Simulation summary

At the PBEsol level, Ta2Nb3N5 (space group P-6m2) (+1.6% biaxial strain in the (0001) plane, other dimensions held) (remark: doubtful) shows a DOS within ~0.2 eV of EF of 0.085 states/eV per atom. According to PBE0@PBE, AlNbO4 (space group P-4m2) (at 10 GPa) has a calculated minimum direct band gap of 5.019 eV. According to MACE-MPA-0 (machine-learned potential), Pd4Ni3 (space group R-3m) (+2% biaxial strain in the (0001) plane) has an energy difference ΔE with respect to the unstrained lattice of 9.496 meV per atom and a mean in-plane normal stress in the tension-positive convention of 5.220 GPa. At the PBE level, Mg3FeB8 (space group Cmmm) (+1.5% biaxial strain in the (001) plane) shows a magnetic moment of 0.14 μB/atom. At the PET-OMat-S (machine-learned potential) level, EuYRu4Al6 intermetallic (space group P6/mmm) ([1-100], [0001] shear strain component = +2.25%) shows an energy difference ΔE with respect to the unstrained lattice of 1.743 meV per atom and a shear stress of 1.414 GPa. At the PBEsol level, MgZnSe2 (space group R-3m) (+2% uniaxial strain along [0001]) shows a hole effective mass (harmonic mean over directions) of 0.536 m_e, an energy difference ΔE with respect to the unstrained lattice of 2.851 meV per atom and a uniaxial stress (tension positive) of 2.196 GPa. In the lab, SiC (phase not stated) at ambient pressure shows a band gap of 2.9 eV. At the HSE06@PBE level, SiC (silicon carbide) (space group P3m1) (at p = 3 GPa) shows a calculated E_gap of 2.66 eV. According to PBE+D3(BJ), MgSnO2 (magnesium tin oxide) (space group Amm2) has a hole effective mass (harmonic mean over directions) of 0.619 m_e. Measurements on CdSnAs2 (I-42d) find a transverse speed of sound of 2.06 km/s and a Debye temperature of 228 K (chalcopyrite, ceramic, calorimetric, heat capacity). According to SevenNet-l3i5 (machine-learned potential), chalcopyrite cadmium tin arsenide (space group I-42d) has a single-crystal elastic constant C44 of 19.71 GPa, a Poisson's ratio (Hill) of 0.348, an isotropic aggregate VP of 3.602 km/s, a vt (polycrystal) of 1.740 km/s and a ΘD (elastic) of 188.5 K. In experiments on unstrained GaN (P63mc), the highest zone-centre phonon is 692 cm⁻¹ (300 K, inelastic x-ray scattering). At the GFN1-xTB (tight binding) level, GaN (gallium nitride) (biaxially strained by -0.75% in the (0001) plane) (remark: without LO-TO splitting) shows a maximum zone-center phonon frequency (no LO-TO splitting) of 464 cm^-1. Measurements on TiO2 (anatase, I41/amd) find a refractive index of 2.554 (at 589 nm). Measurements on TiO2 (rutile, P42/mnm) find an electronic permittivity of 7 and a size of the birefringence of 0.2869 (at 589 nm, 298 K). According to PBE, TiO2 (titanium dioxide) (space group P3221) has a min. optical phonon freq. at Γ (imag. as negative) of 20.17 cm^-1, a relative permittivity εr (electronic contribution, averaged over directions) of 3.657, a static refractive index n(0) averaged over directions of 1.912 and a Δn (ne − no) of 0.036. According to PBE, GeTiCSn (space group P3m1) (on the lattice of GeSiCSn) (remark: doubtful) has a DOS within ~0.2 eV of EF of 0.308 states/eV per atom. At the PBE+U level, Bi2FeAlO6 (bismuth iron aluminum oxide) (space group P4/mmm) (at p = 12 GPa) (remark: doubtful) shows a largest atomic spin magnetic moment of 4.120 Bohr magnetons. At the HSE06@PBE level, MgGa2GeN4 (space group Pmm2) (+1% biaxial strain in the (001) plane) shows a calculated E_gap of 2.32 eV. At the PET-MAD-S 1.6 (machine-learned potential) level, TaTiGeSi3 (space group C2) (remark: without LO-TO splitting) shows a maximum zone-center phonon frequency (no LO-TO splitting) of 391 cm^-1. At the PBE+D3(BJ) level, IrTe2 (iridium ditelluride) (space group P-3m1) (biaxially strained by +2% in the (0001) plane) shows a min. optical phonon freq. at Γ (imag. as negative) of 114.1 cm^-1. According to LDA, Sr3Fe2O5Br2 (space group I4/mmm) (remark: not the ground state) has a magnetic moment of 0.63 μB/atom. At the LDA (VWN) level, FeCo2MnNi4 intermetallic (space group P-4m2) shows a magnetic moment of 1.27 μB/atom. At the PET-OMat-S (machine-learned potential) level, PtNi4Zn5 intermetallic (space group C2/m) ([100] axis strained uniaxially by -3%) shows a mean atomic volume of 12.5 Å³ per atom. At the LDA level, MnNbS4 (manganese niobium sulfide) (space group Amm2) (biaxially strained by +2.4% in the (100) plane) shows a magnetic moment of 0.00 μB/atom. According to PBEsol, WHfO4 (space group Cmmm) (at 8 GPa) has a mean atomic volume of 11.5 Å³ per atom. According to PET-OMat-S (machine-learned potential), In3GaP4 (space group P-43m) (-2.4% uniaxial strain along [110]) (remark: without LO-TO splitting) has a maximum zone-center phonon frequency (no LO-TO splitting) of 325 cm^-1. According to PET-OMat-S (machine-learned potential), Bi2VAsO8 (space group I-4) (biaxially strained by +1.6% in the (110) plane) has a mean atomic volume of 13.4 Å³ per atom. At the revTPSS level, Ba2NbSnO6 (barium niobium tin oxide) (space group P4/mmm) shows a calculated E_gap of 0.00 eV.